Computed values

formula	symmetry	case	method	remark	result	observed
Zn3AlGaO6	Pm	-	hybrid DFT (HSE06)	doubtful: it includes the strain energy of another functional's geometry	energy of mixing from Zn3Ga2O6 and Zn3Al2O6 in the R3m structure 0.595 meV/atom	-
trigonal Mg₃STe₂	P3̄m1, No. 164	(112̄0) slab, 8.0 Å thick film	DFT-PBEsol	-	surface energy 0.52 J/m2	-
Co2Cu	P-3m1	(10-10) surface, 10.7 Å film	DFT-PBEsol	-	magnetic moment 1.10 μB/atom	-
Cs2PbCdBr3Cl3	Cmmm	-	DFT-PBE	-	hole mass (harmonic mean over directions) 0.349 m_e	-
trigonal Si₂CGe	P3m1, No. 156	(112̄0) slab, 3.5 Å thick film	DFT-PBEsol	-	mean distance to the nearest neighbour 1.922 Å; distance between the film's outermost nuclei 3.266 Å; shortest distance between two atoms 1.743 Å	-
W3MoSe3S3Te2	Pm	-	DFT-PBE	doubtful: it includes the strain energy of another functional's geometry	energy of mixing from W3MoS6Te2 and W3MoSe6Te2 in the Pm structure 19.31 meV/atom	-
trigonal ordered Cd₀.₅Zn₀.₅S₀.₅Se₀.₅	P3m1, No. 156	(112̄0) slab, 8.1 Å thick film	DFT-PBEsol	-	electron affinity 4.03 eV	-
alpha-quartz GeO₂	P3₂21, No. 154	(0001) slab, 9.6 Å thick film	HSE06@PBE	-	electron affinity 4.53 eV	-
orthorhombic Ta₂O₅	Pbam, No. 55	W on the Ta site (WTa), on 1 of 8 sublattice sites	AM05	doubtful: it includes the strain energy of another functional's geometry	substitution energy 3.39 eV	-
3C-GaP	-	(1 1 0) slab, 15.6 Å thick film	DFT-PBE	-	electron affinity 4.13 eV	electron affinity = 3.74 eV ((110) face, photoemission ionisation energy less the band gap)
Sn2HfGe3Si2O16	Pmm2	-	DFT-PBEsol	-	mean distance from Hf to its 6 nearest neighbours 2.032 Å	-
monoclinic SrLiSbS₃	P2₁/c, No. 14	-	DFT-PBE	-	calculated widest gap near the Fermi level 1.629 eV; calculated gap between filled and empty levels 1.629 eV	-